DFT results

* defect pyrochlore silver metaantimonate: r2SCAN V/N 13.6 Å³ per atom [expt.: volume 13.44 Å³/atom (298 K, diffraction)]
* Ba4Al6O12(O2) [Fmm2]: r2SCAN V/N 17.4 Å³ per atom
* lanthanum metaborate (LaB₃O₆) [C2/c, No. 15]: PBEsol V/N 10.4 Å³ per atom [expt.: volume 10.53 Å³/atom (diffraction)]
* Mg46N31H3 [P1]: r2SCANh V/N 12.2 Å³ per atom
* Ra₂PO₂N₂H [Pnma, No. 62]: r2SCAN+D4 V/N 15.4 Å³ per atom
* Ti3Si2N6 [R-3m], no spin: r2SCAN V/N 10.1 Å³ per atom
* CaCu₄Au₃O₁₂ [Im3̄, No. 204]: r2SCAN V/N 10.3 Å³ per atom
* V₄₈Ga₁₅BC₁₅O [P1, No. 1]: r2SCAN V/N 11.8 Å³ per atom
* beta-niobium subnitride: r2SCAN V/N 13.5 Å³ per atom
* Ti₇AgGa₂ [P4/mmm, No. 123]: PBEsol V/N 15.8 Å³ per atom
* CdZnTe₂ [I4̄2d, No. 122]: r2SCAN+rVV10 V/N 31.2 Å³ per atom
* Rb₉Ti₂O₉ [P1̄, No. 2]: r2SCAN V/N 22.1 Å³ per atom
* CsPmTe₂ [R3̄m, No. 166]: r2SCAN+rVV10 V/N 40.7 Å³ per atom
* pyrite-type MgSe2 [Pa-3]: r2SCAN+rVV10 V/N 22.2 Å³ per atom
* KMg₄P₃ [Cmcm, No. 63]: r2SCAN V/N 22.6 Å³ per atom
* Sr2BN2Br [R-3m]: r2SCAN V/N 21.7 Å³ per atom
* BiInS₂ [P2₁/m, No. 11]: r2SCAN+rVV10 V/N 26.4 Å³ per atom
* L12 Pd₃Au [Pm3̄m, No. 221]: r2SCAN V/N 15.6 Å³ per atom
* CoSn₃ [Cmmm, No. 65]: r2SCAN V/N 22.2 Å³ per atom
* Gd3Lu4ScH8O8 [P-4]: r2SCAN V/N 11.7 Å³ per atom
* Ti6Al2N [I4/mmm]: r2SCAN V/N 15.1 Å³ per atom
* ZnGa₃As₃Te [R3m, No. 160]: r2SCAN+rVV10 V/N 23.9 Å³ per atom
* Chevrel-phase PuMo6Se8 [R-3]: r2SCAN V/N 20.8 Å³ per atom
* HgIr₂Se₄ [Fd3̄m, No. 227]: r2SCAN V/N 22.1 Å³ per atom